First-principles data

Task: estimate the PBEsol result for Br substituting for S in Cs2CrS2 [Ibam] (12.5% Br).
Answer: cell length a 7.262 angstrom, unit cell dimension b 13.69 angstrom, lattice parameter c 6.519 angstrom, mean dopant–neighbour distance over the 2 closest atoms 3.152 angstrom and relative variation of the volume per atom 3.763 %

In experiments on MoPt (Pmma), a = 4.475, b = 2.729, c = 4.914 Å (on the paper's own axes). In experiments on MoPt (phase not stated), the density is 15.7 g/cm³ (approximate).
Q: What does PBEsol give for B19 MoPt?
A: The cell length a is 4.455 angstrom, the unit cell dimension b is 2.719 angstrom, the lattice parameter c is 4.910 angstrom, the volumetric mass density is 16.25 g/cm3, the mean nearest-neighbour distance is 2.719 angstrom and the shortest interatomic distance d_min is 2.719 angstrom.

Task: estimate the PBE result for a thin (001)-oriented layer of ordered NiGe0.5Si0.5 (approximately 12 Å thick, indexed in the unit cell of the ordered structure).
Answer: cell length a 3.403 angstrom, unit cell dimension b 5.293 angstrom, mean nearest-neighbour distance 2.313 angstrom and vertical distance between the top and bottom atoms 10.46 angstrom

In experiments on GeS (amorphous), the density is 3.31 g/cm³ (freshly precipitated powder).
Task: estimate the rev-vdW-DF2 result for GeS [R3m, no. 160].
Answer: cell length a 3.798 angstrom, lattice parameter c 9.821 angstrom, volumetric mass density 4.252 g/cm3, mean nearest-neighbour distance 2.559 angstrom and average spacing between neighboring layers 3.273 angstrom

Task: estimate the PBEsol result for ScCu2AlO4 [C2/m].
Answer: cell length a 11.41 angstrom, unit cell dimension b 3.024 angstrom, lattice parameter c 5.287 angstrom, volumetric mass density 4.846 g/cm3, mean nearest-neighbour distance 1.872 angstrom and lattice angle β of the conventional cell 98.71 deg

Q: What does PBE give for bismuth incorporated on the molybdenum sublattice (BiMo) in a sheet of ordered W0.5Mo0.5Te2 (1 out of 6)?
A: The cell length a is 3.533 angstrom, the unit cell dimension b is 6.455 angstrom, the vertical distance between the top and bottom atoms is 4.207 angstrom, the mean dopant–neighbour distance over the 8 closest atoms is 3.154 angstrom and the per-atom area change ΔA/A0 is 3.113 %.

Q: What does PBEsol give for B substituting for C in Hf3ZrCN3 [R3m] (1 in 4)?
A: The cell length a is 3.221 angstrom, the lattice parameter c is 31.52 angstrom, the mean dopant–neighbour distance over the 6 closest atoms is 2.289 angstrom and the relative variation of the volume per atom is 0.727 %.

Q: What does PBE give for ordered Si0.5Ge0.25Sn0.25 [P3m1, no. 156]?
A: The cell length a is 4.093 angstrom, the lattice parameter c is 6.821 angstrom, the volumetric mass density is 4.153 g/cm3, the mean nearest-neighbour distance is 2.478 angstrom and the minimum pair distance r_min (H atoms omitted) is 2.428 angstrom.

Q: What does PBEsol give for zinc incorporated on the aluminum sublattice (ZnAl) in AlBMo [C2/c, no. 15] (1 out of 10)?
A: The cell length a is 3.184 angstrom, the unit cell dimension b is 13.99 angstrom, the lattice parameter c is 3.087 angstrom, the average distance from the impurity site to its closest neighbour is 2.316 angstrom and the relative variation of the volume per atom is -0.217 %.

Q: What does PBE give for NTiW [P3m1, no. 156]?
A: The cell length a is 3.006 angstrom, the lattice parameter c is 4.707 angstrom, the volumetric mass density is 11.08 g/cm3, the mean nearest-neighbour distance is 2.095 angstrom and the shortest interatomic distance d_min is 2.077 angstrom.

Q: What does PBEsol give for calcium incorporated on the lithium sublattice (CaLi) in layered CoLiO2 (1 out of 7)?
A: The cell length a is 2.862 angstrom, the lattice parameter c is 14.12 angstrom, the mean dopant–neighbour distance over the 6 closest atoms is 2.207 angstrom and the relative variation of the volume per atom is 5.819 %.

Task: estimate the PBEsol result for silicon incorporated on the arsenic sublattice (SiAs) in AsBiCa4 [I4mm, no. 107] (1 out of 5).
Answer: cell length a 4.645 angstrom, lattice parameter c 16.34 angstrom, mean dopant–neighbour distance over the 9 closest atoms 3.151 angstrom and relative variation of the volume per atom -0.072 %

As measured, IrSiTa (Pnma) has a = 6.381, b = 3.787, c = 7.268 Å (diffraction, on the paper's own axes).
Task: estimate the r2SCAN result for IrSiTa [Pnma, no. 62].
Answer: cell length a 6.408 angstrom, unit cell dimension b 3.785 angstrom and lattice parameter c 7.284 angstrom

Task: estimate the PBEsol result for Ag substituting for Cu (site 1 of 2) in ε-Cu3Sn [Pmmn] (4.17% Ag).
Answer: cell length a 4.295 angstrom, unit cell dimension b 5.488 angstrom, lattice parameter c 4.769 angstrom, mean dopant–neighbour distance over the 12 closest atoms 2.764 angstrom and relative variation of the volume per atom 1.432 %

Task: estimate the PBEsol result for aluminum incorporated on the lead sublattice (AlPb) (next to 2 S and 4 Se) in ordered PbS0.5Se0.5 [P4mm, no. 99] (1 out of 16).
Answer: cell length a 4.220 angstrom, lattice parameter c 5.998 angstrom, mean dopant–neighbour distance over the 6 closest atoms 2.682 angstrom and relative variation of the volume per atom -1.515 %

Q: What does LDA give for phosphorus incorporated on the silicon sublattice (PSi) in ordered Ge0.75Si0.25 [C2/m, no. 12] (doped at 1 in 8, biaxially strained by +1% in the (11-20) plane)?
A: The cell length a is 6.866 angstrom, the unit cell dimension b is 3.904 angstrom, the lattice parameter c is 13.07 angstrom, the mean dopant–neighbour distance over the 4 closest atoms is 2.426 angstrom and the relative variation of the volume per atom is -0.081 %.

Q: What does PBEsol give for O substituting for N (next to 4 Al and 2 Sc) in Sc3Al2N5 [I4/mmm] (20% O)?
A: The cell length a is 3.102 angstrom, the lattice parameter c is 21.47 angstrom, the mean dopant–neighbour distance over the 6 closest atoms is 2.203 angstrom and the relative variation of the volume per atom is 1.186 %.

Q: What does r2SCAN give for Zn substituting for Ga in GaAlP2 [P-4m2] (1 in 8)?
A: The cell length a is 3.861 angstrom, the lattice parameter c is 5.456 angstrom, the mean dopant–neighbour distance over the 4 closest atoms is 2.362 angstrom and the relative variation of the volume per atom is -0.152 %.

Task: estimate the PBEsol result for Al substituting for Si in stishovite (SiO2) [P42/mnm] (1 in 8).
Answer: cell length a 4.217 angstrom, lattice parameter c 2.701 angstrom, mean dopant–neighbour distance over the 6 closest atoms 1.858 angstrom and relative variation of the volume per atom 1.738 %

Task: estimate the PBE result for ordered PdGe0.5Si0.5 [Pmc21, no. 26].
Answer: cell length a 3.500 angstrom, unit cell dimension b 6.275 angstrom, lattice parameter c 5.764 angstrom, volumetric mass density 8.225 g/cm3, mean nearest-neighbour distance 2.485 angstrom and shortest interatomic distance d_min 2.449 angstrom

Q: What does PBE give for CoGeNiSi [P21/m, no. 11]?
A: The cell length a is 5.296 angstrom, the unit cell dimension b is 3.249 angstrom, the lattice parameter c is 5.916 angstrom, the volumetric mass density is 7.123 g/cm3, the mean nearest-neighbour distance is 2.304 angstrom and the lattice angle β of the conventional cell is 90.21 deg.

Q: What does PBEsol give for GeMgN2 [R3m, no. 160]?
A: The cell length a is 3.200 angstrom and the lattice parameter c is 16.20 angstrom.

Task: estimate the PBEsol result for selenium incorporated on the tellurium sublattice (SeTe) in PbSnTe2 [R-3m, no. 166] (1 out of 14).
Answer: cell length a 4.485 angstrom, lattice parameter c 21.99 angstrom, mean dopant–neighbour distance over the 6 closest atoms 3.070 angstrom and relative variation of the volume per atom -1.084 %

Task: estimate the PBEsol result for InLiO [P4/mmm, no. 123] (-1.5% biaxial strain in the (001) plane, indexed on the ordered cell).
Answer: cell length a 2.938 angstrom and lattice parameter c 4.472 angstrom

Task: estimate the PBE result for nitrogen incorporated on the oxygen sublattice (NO) (site 4 of 4) in Ge2O8PbSi [C2, no. 5] (12.5% N doping).
Answer: cell length a 7.157 angstrom, unit cell dimension b 7.209 angstrom, lattice parameter c 7.736 angstrom, average distance from the impurity site to its closest neighbour 1.899 angstrom and relative variation of the volume per atom 1.570 %

Task: estimate the PBEsol result for germanium incorporated on the silicon sublattice (GeSi) (next to 2 Co and 2 Ni) in Co3NiSi8 [Cmmm, no. 65] (12.5% Ge doping).
Answer: cell length a 7.585 angstrom, unit cell dimension b 10.71 angstrom, lattice parameter c 3.779 angstrom, mean dopant–neighbour distance over the 4 closest atoms 2.345 angstrom and relative variation of the volume per atom 1.847 %

Q: What does PBEsol give for oxygen incorporated on the nitrogen sublattice (ON) in wurtzite AlN (1 out of 18)?
A: The cell length a is 3.117 angstrom, the lattice parameter c is 5.013 angstrom, the mean dopant–neighbour distance over the 4 closest atoms is 1.946 angstrom and the relative variation of the volume per atom is 0.889 %.

Q: What does PBEsol give for ordered In0.5Ga0.25Al0.25P [P1, no. 1] (-2% biaxial strain in the (001) plane, indexed on the ordered cell)?
A: The cell length a is 3.918 angstrom, the unit cell dimension b is 6.787 angstrom and the lattice parameter c is 7.045 angstrom.

Task: estimate the PBE result for gallium incorporated on the aluminum sublattice (GaAl) (site 1 of 4) in ordered In0.5Al0.5As0.25Sb0.75 [Pm, no. 6] (1 out of 8).
Answer: cell length a 8.986 angstrom, unit cell dimension b 4.456 angstrom, lattice parameter c 12.55 angstrom, mean dopant–neighbour distance over the 4 closest atoms 2.655 angstrom and relative variation of the volume per atom 0.078 %

In experiments on unstrained Cs2O (anti-CdCl2 type, R-3m), a = 4.256, c = 18.99 Å (single crystal, single-crystal X-ray diffraction).
Task: estimate the PBEsol result for anti-CdCl2-type Cs2O [R-3m] (under +2% of biaxial strain in the (0001) plane).
Answer: cell length a 4.207 angstrom and lattice parameter c 20.28 angstrom

Task: estimate the PBEsol result for ordered ZnS0.5Se0.5 [R3m, no. 160].
Answer: cell length a 3.887 angstrom and lattice parameter c 19.06 angstrom

Q: What does PBEsol give for GeSi5W3 [C2, no. 5]?
A: The cell length a is 4.620 angstrom, the unit cell dimension b is 7.989 angstrom, the lattice parameter c is 6.641 angstrom, the volumetric mass density is 10.36 g/cm3, the mean nearest-neighbour distance is 2.563 angstrom and the lattice angle β of the conventional cell is 90.27 deg.